CsCeS2 (R-3m): theory against experiment

Lattice constant a
- calculated, DFT (PBEsol): 4.18 Å
- measured: 4.262 Å (α-NaFeO2 type, X-ray diffraction)

Lattice constant c
- calculated, DFT (PBEsol): 23.81 Å
- measured: 24.025 Å
- measured: 23.99 Å (α-NaFeO2 type, X-ray diffraction)